First-principles data

Formula & Space group & Case & experiment & Functional & Remark & Result \\
\hline
VN2S6 & R3 & +1.5% biaxial strain in the (0001) plane & - & r2SCAN+rVV10 & - & density of states within about 0.2 eV of the Fermi level 0.375 states/eV per atom \\
spinel magnesium orthosilicate & - & - & formation enthalpy -2133 kJ/mol (γ, 298 K) & SCAN & - & energy of formation -3.12 eV per atom \\
Pb$_{3}$SnSe$_{2}$S$_{2}$ & C2/m & - & - & PBEsol & - & energy of formation -0.52 eV per atom \\
CdN$_{6}$ & C2 & uniaxial [100] strain of -2.4% & - & SevenNet-l3i5+D3(BJ) (machine-learned potential) & - & energy relative to the unstrained cell 0.960 meV/atom; uniaxial stress, positive in tension -0.935 GPa \\
TaWMo$_{2}$S$_{8}$ & P3m1 & - & - & r2SCAN+D3(BJ) & - & volume 18.3 Å³ per atom \\
LaSiGe & P6/mmm & - & - & vdW-DF-C09 & - & density of states within about 0.2 eV of the Fermi level 0.693 states/eV per atom \\
La$_{2}$CaAl & P4mm & - & - & PBEsol & - & calculated band gap 0.00 eV \\
Be$_{3}$Hg$_{3}$S$_{4}$Se$_{2}$ & P3m1 & - & - & HSE06 & - & calculated band gap 0.52 eV \\
TiAgSn & P6$_{3}$/mmc & - & - & MACE-MPA-0 (machine-learned potential) & without LO-TO splitting & top optical phonon 187 cm⁻¹ \\
LiNbO3-type magnesium titanate & - & - & MgTiO3 (R-3): volume 10.26 Å³/atom (diffraction) & rigid-ion Morse (force field) & - & volume 10.3 Å³ per atom \\
Zr$_{2}$TaNbO$_{8}$F$_{2}$ & P2 & +1.5% (001) biaxial strain & - & PBEsol & without LO-TO splitting & top optical phonon 895 cm⁻¹ \\
CsNa2BiBr6 & R3 & +1.2% biaxial strain in the (0001) plane & - & PET-OMat-S (machine-learned potential) & - & volume 37.9 Å³ per atom \\